First-principles data

Compound, Symmetry, System, Theory, Remark, Volume [Å3/atom], experiment
In2Se, Fmm2, at 6 GPa, LDA, -, 21.8, -
In5AlP4Sb2, Pm, -, PET-OMAD-S (machine-learned potential), -, 27.4, -
Hg2Cd3Se4Te, Imm2, -, r²SCAN, -, 30.4, -
ordered InSe0.75S0.25, P3m1, -, rev-vdW-DF2, -, 29.0, -
ZnSnCl6, R-3, -, PET-OMat-S (machine-learned potential), -, 24.5, -
AuCu2Li, I-4m2, +1.6% (110) biaxial strain, PET-OMAD-S (machine-learned potential), -, 13.2, -
MoSSe, P3m1, -, LDA, -, 18.0, -
FeRh4ZnCd2, P4/mmm, -, r²SCAN, not the ground state, 14.8, -
SrZrNi2Sb2, R3m, -, GGA-PBEsol, -, 21.5, -
InBr, Cmcm, -, PET-OMAD-S+D3(BJ) (machine-learned potential), -, 28.6, volume 32.67 Å³/atom (diffraction)
Pb5CdSe3Te3, P3m1, -4.5% (11-20) biaxial strain, HSE, -, 29.4, -
La6Sb3PSe2, C2/m, -, HSE, -, 31.3, -